PBE run on TaSbO5 [Cmmm], at 20 GPa finished: longest distance from Ta to its first shell of neighbours = 1.888 Å, change in volume = -15.80 %
optB86b-vdW run on Ni4GeSi [R-3m] finished: density of states within about 0.2 eV of the Fermi level = 0.396 states/eV per atom
LDA run on PbZnSe2 [R-3m] finished: bulk modulus = 72 GPa
PBE run on L10 MnGa, at 3 GPa finished: lattice constant a = 2.703 Å, lattice constant c = 3.616 Å, density = 7.837 g/cm³, mean distance to the nearest neighbour = 2.631 Å, shortest distance from Ga to its first shell of neighbours = 2.631 Å, longest distance from Ga to its first shell of neighbours = 2.703 Å
r2SCAN run on ilmenite-type MnSnO3 finished: density = 6.100 g/cm³, mean distance to the nearest neighbour = 2.063 Å, lattice constant a = 5.369 Å, lattice constant c = 14.50 Å, mean distance from the Sn site to its 6 nearest neighbours = 2.088 Å; vs measured: a = 5.359, c = 14.505 Å (diffraction)
revTPSS run on MoCo2 [Fd-3m] finished: density of states within about 0.2 eV of the Fermi level = 1.508 states/eV per atom, spin polarisation near the Fermi level = -29.05 %, largest spin moment on one atom = 1.168 μB
PBE+U run on RbCrPbO4 [Pnma] finished: volume = 17.9 Å³/atom
PBEsol run on LaY2LuO6 [Pm] (remark: doubtful) finished: hole mass (harmonic mean over directions) = 1.074 m_e
PBE+D3 run on trigonal Se [P3221] finished: shear modulus (Hill average) = 14.05 GPa, Young's modulus (Hill average) = 34.12 GPa, elastic constant C11 = 23.90 GPa, elastic constant C12 = 6.61 GPa, elastic constant C13 = 18.60 GPa; vs measured: shear modulus 6.6 GPa (trigonal gray, polycrystal), Young's modulus 23.4 GPa (hexagonal, isotropic average from single-crystal elastic constants, ultrasonics), C11 18.7 GPa (hexagonal, single crystal, 300 K), C12 7.3 GPa (trigonal, single crystal, 298 K), C13 20.2 GPa (single crystal)
MACE-MPA-0 (machine-learned potential) run on CdSnO2 [I4mm] finished: formation energy = -1.29 eV/atom
r2SCAN run on TiMoN2 [Cc], +0.75% biaxial strain in the (100) plane finished: longest distance from N to its first shell of neighbours = 2.230 Å, strain normal to the (100) plane = -0.650 %
PET-OMat-S (machine-learned potential) run on W [P63/mmc] finished: volume = 16.6 Å³/atom; vs measured: W (Im-3m): volume 15.85 Å³/atom (298 K, diffraction)
PBE run on Zn5S2SeTe2 [C222] finished: volume = 24.4 Å³/atom
PBE run on TlReS4 [I4_1/amd] finished: formation energy = -0.21 eV/atom
PBE run on CeNi4Pb [Cmmm] finished: formation energy = -0.21 eV/atom
LAK run on K2BaGeO4 [C2], on the lattice of K2PbGeO4 finished: hole mass (harmonic mean over directions) = 2.080 m_e